Calculated properties

cubic potassium hexachlorotellurate(IV) by GGA-PBE → mean atomic volume 29.4 Å³/atom [experiment: volume 28.96 Å³/atom (diffraction)]
ordered CdS0.5Te0.5 [P3m1, #156] by GGA-PBE → formation enthalpy -0.50 eV/atom
ZrPtSi2 [Pmn21], +3% biaxial strain in the (001) plane, other dimensions held by DFT-LDA → density of states N(E) averaged over approximately E_F ± 0.2 eV 0.282 states/eV per atom, strain energy 33.28 meV atom⁻¹, avg. in-plane stress (+ = tension) 10.81 GPa
ordered In0.25Ga0.75Se [P3m1, #156] by PET-OMat-S+D3(BJ) (machine-learned potential) (remark: without LO-TO splitting) → highest-frequency Γ mode without LO–TO splitting 292 cm⁻¹
InCuO [C2/m, #12] by GGA-PBE → formation enthalpy -0.43 eV/atom
AlCu [R-3m, #166], uniaxial strain ε = +2.4% along [0001] by rVV10 (remark: doubtful) → uniaxial stress (+ tensile, − compressive) 5.038 GPa
PbSe [Fm-3m], at 4 GPa by GFN1-xTB (tight binding) → polycrystalline shear modulus in the Voigt-Reuss-Hill approximation 51.34 GPa, polycrystalline Young's modulus (Hill) 133.4 GPa, single-crystal elastic constant C11 329.3 GPa, single-crystal elastic constant C12 1.19 GPa, single-crystal elastic constant C44 17.18 GPa, Hill-averaged Poisson ratio 0.299 [experiment: PbSe (Fm-3m) at ambient pressure: Young's modulus 64.8 GPa, Poisson's ratio 0.28; PbSe (clausthalite, Fm-3m) at ambient pressure: shear modulus 25.9 GPa; PbSe (cubic, Fm-3m) at ambient pressure: C11 117.8 GPa (single crystal, 298 K); PbSe (rock salt, Fm-3m) at ambient pressure: C12 19.3 GPa (298 K), C44 16.42 GPa (195.8 K)]
FePt (iron platinum) [R-3m, #166] by revTPSS → net magnetic moment μ 1.65 Bohr magnetons per atom [experiment: FePt (P4/mmm): saturation moment per atom 1.7 μB (magnetization)]
zincblende gallium(III) nitride [F-43m, #216], -2.4% isotropic strain within the (001) plane by GGA-PBEsol → lowest optical phonon frequency at Γ (imaginary shown as negative) 544.9 cm⁻¹, one-third of the trace of the high-frequency dielectric tensor 5.822 [experiment: unstrained GaN (zinc blende, F-43m): electronic permittivity 5.35 (single crystal, 300 K)]
VCl3 (vanadium trichloride), free-standing 2D crystal by GGA-PBE (remark: not the ground state) → net magnetic moment μ 0.00 Bohr magnetons per atom
GeSi2N4 [P2_1/m, #11], +1% biaxial strain in (100), no Poisson relaxation by GFN1-xTB (tight binding) → theoretical lowest direct bandgap 3.663 eV
ordered Ge0.75Si0.25 [P3m1, #156], +2.4% isotropic strain within the (0001) plane by Tersoff (force field) (remark: without LO-TO splitting) → highest-frequency Γ mode without LO–TO splitting 423 cm⁻¹
Mn3CuZn4 [Im-3m, #229], -1% isotropic strain within the (111) plane by SevenNet-0 (machine-learned potential) → mean atomic volume 13.5 Å³/atom
Al3AsSb2 [P3m1, #156] by GGA-PBE → lowest optical phonon frequency at Γ (imaginary shown as negative) 47.21 cm⁻¹
TaMo3N4 [P2/m, #10], uniaxial strain ε = +1.5% along [001] by DFT-LDA → density of states N(E) averaged over approximately E_F ± 0.2 eV 0.498 states/eV per atom
Cs2PbSnBr6 [P4/mmm, #123], +2.4% biaxial strain in (110), no Poisson relaxation by PET-OMat-S (machine-learned potential) → strain energy 6.100 meV atom⁻¹, avg. in-plane stress (+ = tension) 0.913 GPa
PbSnSTe [R3m, #160] by GGA-PBEsol → cell parameter a 4.311 Å, cell length c 21.03 Å, volumetric mass density 7.148 g/cc, mean nearest-neighbor separation 2.975 Å, min. Pb–1NN distance 2.980 Å, longest Pb bond length in the first coordination shell 3.191 Å
ordered Cd0.5Zn0.5Te [P3m1, #156] by PBE+D3 → polycrystalline shear modulus in the Voigt-Reuss-Hill approximation 16.29 GPa, polycrystalline Young's modulus (Hill) 43.40 GPa, single-crystal elastic constant C11 65.15 GPa, single-crystal elastic constant C12 33.63 GPa, single-crystal elastic constant C13 26.89 GPa
β-mercuric sulfide by LAK → theoretical energy gap 0.00 eV [experiment: HgS (F-43m): optical gap 0.54 eV (film, absorption edge from transmission and reflection)]
Cs [P63/mmc] by PET-OMat-S (machine-learned potential) → ΔE vs. BCC -5.80 meV atom⁻¹
Ba2SrTi3O9 [P4mm, #99], +1% isotropic strain within the (100) plane by GGA-PBE → cell length c 12.56 Å, volumetric mass density 5.418 g/cc, mean nearest-neighbor separation 2.083 Å, min. Sr–1NN distance 2.678 Å, longest Sr bond length in the first coordination shell 2.977 Å, strain component in the direction normal to (100) -0.690 %
TlIn3PAs3 [Amm2] by PET-MAD-S 1.6 (machine-learned potential) → lowest optical phonon frequency at Γ (imaginary shown as negative) 30.25 cm⁻¹
LiNb2AgO6 [R32, #155] by GGA-PBEsol → cell parameter a 5.335 Å, cell length c 13.79 Å, volumetric mass density 5.815 g/cc, mean nearest-neighbor separation 2.022 Å, min. Nb–1NN distance 1.980 Å, longest Nb bond length in the first coordination shell 1.995 Å
K6NbAsSe8 [R3, #146] by r2SCAN meta-GGA → mean atomic volume 32.1 Å³/atom
Co3NiSi4 [R3, #146], uniaxial strain ε = -1.5% along [1-100] by GGA-PBEsol → mean atomic volume 10.6 Å³/atom
HfMoN2 [Pnnm, #58], uniaxial strain ε = +1% along [010] by GGA-PBEsol → density of states N(E) averaged over approximately E_F ± 0.2 eV 0.404 states/eV per atom, strain energy 1.955 meV atom⁻¹, uniaxial stress (+ tensile, − compressive) 6.320 GPa
MgZnO2 [R-3m], +0.8% biaxial strain in the (0001) plane by GGA-PBEsol → strain energy 1.200 meV atom⁻¹, avg. in-plane stress (+ = tension) 2.800 GPa
Fe3Zn [Pm-3m, #221] by GGA-PBEsol → mean atomic volume 11.4 Å³/atom
InAl5N3P3 [P3m1] by PET-OMAD-S (machine-learned potential) (remark: without LO-TO splitting) → highest-frequency Γ mode without LO–TO splitting 672 cm⁻¹
AuCuSn8 [C222, #21], -1% isotropic strain within the (001) plane by GGA-PBE → longest Au bond length in the first coordination shell 2.940 Å
anti-CdCl2-type cesium monoxide by PBE+D3(BJ) → theoretical lowest direct bandgap 1.563 eV [experiment: smallest direct gap 2.2 eV (powder, 4.2 K, optical absorption)]
RuCo2Ni [P-6m2, #187] by PET-OMat-S (machine-learned potential) → formation enthalpy 0.12 eV/atom